Computed values

At the r2SCAN+SOC level, a (1 1 0)-oriented SrMgLaIn surface in P4mm, tetragonal (13.9 Å thin film) shows a work function φ of 3.2 eV.
According to r2SCAN+rVV10, a (11-20)-oriented KCrSeTe surface in R3m, rhombohedral (7.9 Å thin film) has a largest local spin magnetic moment μ<sub>spin</sub> of 3.303 μ_B.
At the DFT-PBEsol level, a (1 0 0)-oriented NaAgF<sub>2</sub> surface in C2/m, monoclinic (13.6 Å thin film) shows a surface energy per unit area of 0.2 J m-2.
At the DFT-HSE06 level, BeZnTe<sub>2</sub> in I-42d, tetragonal shows an E<sub>form</sub> of -0.5 eV per atom.
At the DFT-PBEsol level, a (1 1 0)-oriented Ti<sub>4</sub>TaRu<sub>5</sub> surface in P4/mmm, tetragonal (4.3 Å thin film) shows a work function φ of 4.5 eV.
At the DFT-PBEsol level, Rh<sub>5</sub>Ni in P4/mmm, tetragonal shows a C33 of 407.6 GPa, a C44 of 199.1 GPa, a Voigt-Reuss-Hill Poisson ratio ν<sub>VRH</sub> of 0.268, a longitudinal sound speed in the polycrystalline material of 6.355 km/s, a transverse sound velocity v<sub>t</sub> of the polycrystalline aggregate of 3.579 km/s and an elastic-constant Debye temperature T<sub>D</sub> of 504.0 K.
At the MACE-MPA-0 (machine-learned potential) level, Fe<sub>Al</sub> (next to 9 Al and 3 Mn) in Mn<sub>5</sub>Al<sub>8</sub> in R3m, rhombohedral (sublattice concentration 1/16) shows an energy of substitution of -1.2 eV.
At the DFT-r2SCAN level, the (10-10) surface of KBiS2 in P-3m1 (10.5 Å film) shows a valence band maximum below the vacuum level of 5.1 eV.
According to DFT-PBEsol, Sn<sub>Sb</sub> (5-fold site) in CuTi<sub>2</sub>Sb<sub>3</sub> in P-4m2, tetragonal (sublattice concentration 1/12) has an energy of substitution of 0.6 eV.
At the DFT-HSE06 level, neutral V<sub>O</sub> in ZnInNO in Pca2<sub>1</sub>, orthorhombic (32-atom simulation cell) shows a calculated largest eigenvalue gap in the neighborhood of the Fermi level of 1.808 eV and a calculated E<sub>gap</sub> (HOMO-LUMO) of 1.808 eV.
According to r2SCAN+D3(BJ), CrSiTe3 in R-3 has an atomic volume of 28 Å^3/atom.
At the DFT-HSE06 level, Tl substituting for Cd (site 3 of 5) in Cd5ZnS5Te in P3m1 (1 in 20) (remark: doubtful: it includes the strain energy of another functional's geometry) shows an energy of substitution of 1.8 eV.
At the r2SCAN+rVV10 level, a free-standing 2D crystal of CdMn<sub>2</sub>Br<sub>6</sub> in P-31m, trigonal (1L) shows a CBM effective mass of 1.31 m_e.
At the MACE-MPA-0 (machine-learned potential) level, Nb<sub>6</sub>CuAs<sub>2</sub> in P-62m, hexagonal (remark: doubtful: the cell is unstable against strain in DFT) shows an isotropic shear modulus μ (Hill approximation) of 52.39 GPa, an E<sub>VRH</sub> of 142.9 GPa, a C11 of 231.2 GPa, a C12 of 141.6 GPa, a C13 of 146.9 GPa and a C33 of 240.8 GPa.
At the DFT-r2SCAN level, neutral V<sub>B</sub> in HfRh<sub>3</sub>B in Pm-3m, cubic (35-atom cell, μ<sub>i</sub> = μ<sub>i</sub>(pure element)) shows an E<sub>form</sub> of 0.0 eV.
In experiments on bulk LiAlSe2 (Pna21), the band gap is 3.6 eV (powder, optical band gap). According to HSEsol, the (110) surface of LiAlSe2 in I-42d (10.3 Å film) has a calculated band gap of 3.6 eV.